Calculated properties

| Formula | Space group | Case | Method | Result | experimental value |
|---|---|---|---|---|---|
| Ta3Nb2N5 | Amm2 | +0.5% biaxial strain in the (001) plane | DFT (r2SCAN) | lattice constant a 2.895 Å; lattice constant b 2.957 Å; lattice constant c 25.43 Å; density 12.18 g/cm³; mean distance to the nearest neighbour 2.223 Å; shortest distance from Nb to its first shell of neighbours 2.243 Å | - |
| CaC2-type SrC2 | - | +3% [001] uniaxial strain | DFT (PBE) | lattice constant a 4.100 Å; lattice constant c 7.010 Å; density 3.147 g/cm³; mean distance to the nearest neighbour 1.801 Å; shortest distance from C to its first shell of neighbours 1.264 Å; longest distance from C to its first shell of neighbours 1.264 Å | unstrained SrC2 (I4/mmm): density = 3.19 g/cm³ (pycnometry); unstrained SrC2 (tetragonal, I4/mmm): a = 4.11, c = 6.68 Å |
| SnSSe | P2/m | - | PBE+D3(BJ) | lattice constant a 5.931 Å; lattice constant b 3.756 Å; lattice constant c 6.492 Å; density 5.275 g/cm³; mean distance to the nearest neighbour 2.639 Å; β of the conventional cell 90.65 ° | - |
| Pt2PdNiSi4 | Pm | - | DFT (PBEsol) | lattice constant a 5.442 Å; lattice constant b 3.508 Å; lattice constant c 5.890 Å; density 9.860 g/cm³; mean distance to the nearest neighbour 2.371 Å; β of the conventional cell 90.23 ° | - |
| CoPbF5 | P2_1/c | - | PBE+U | lattice constant a 5.683 Å; lattice constant b 10.76 Å; lattice constant c 7.931 Å; β of the conventional cell 109.6 ° | - |
| Pb2Ge2Se3Te3 | Cm | +1.5% biaxial strain in the (001) plane | rVV10 | lattice constant a 19.92 Å; lattice constant b 4.271 Å; lattice constant c 7.262 Å; density 6.570 g/cm³; mean distance to the nearest neighbour 2.833 Å; shortest distance from Te to its first shell of neighbours 2.790 Å | - |
| BiLi2SbS4 | Pmma | - | DFT (r2SCAN) | lattice constant a 5.556 Å; lattice constant b 5.352 Å; lattice constant c 11.15 Å; density 4.737 g/cm³; mean distance to the nearest neighbour 2.675 Å; shortest distance from S to its first shell of neighbours 2.672 Å | - |
| ZrNbSi2O8 | I-4m2 | +2.4% [001] uniaxial strain | DFT (PBEsol) | lattice constant a 6.545 Å; lattice constant c 6.060 Å; density 4.712 g/cm³; mean distance to the nearest neighbour 1.717 Å; shortest distance from Zr to its first shell of neighbours 2.122 Å; longest distance from Zr to its first shell of neighbours 2.275 Å | - |
| Zr4HfC2N3 | R3m | P = 8 GPa | DFT (PBEsol) | lattice constant a 3.217 Å; lattice constant c 39.34 Å; density 8.609 g/cm³; mean distance to the nearest neighbour 2.260 Å | - |
| SiC3 | R3m | ε_biax = -0.75% in the (0001) plane | DFT (PBEsol) | lattice constant a 2.799 Å; lattice constant c 14.05 Å; density 3.349 g/cm³; mean distance to the nearest neighbour 1.634 Å; shortest distance from Si to its first shell of neighbours 1.781 Å; longest distance from Si to its first shell of neighbours 1.892 Å | - |
| Sn2OF2 | C2/m | -0.75% [001] uniaxial strain | rev-vdW-DF2 | lattice constant a 9.248 Å; lattice constant b 7.919 Å; lattice constant c 5.141 Å; density 5.192 g/cm³; mean distance to the nearest neighbour 2.135 Å; shortest distance from O to its first shell of neighbours 2.078 Å | Sn2OF2 (C2/m): a = 9.296, b = 8.076, c = 5.074 Å (diffraction structure determination, on the paper's own axes); unstrained Sn2OF2 (C2/m): density = 5.11 g/cm³ (single crystal, measured density) |
| ZnCd3S2Se2 | Pm | ε_biax = -2.4% in the (001) plane | DFT (PBEsol) | lattice constant a 6.984 Å; lattice constant b 4.029 Å; lattice constant c 7.296 Å; density 5.337 g/cm³; mean distance to the nearest neighbour 2.435 Å; shortest distance from S to its first shell of neighbours 2.312 Å | - |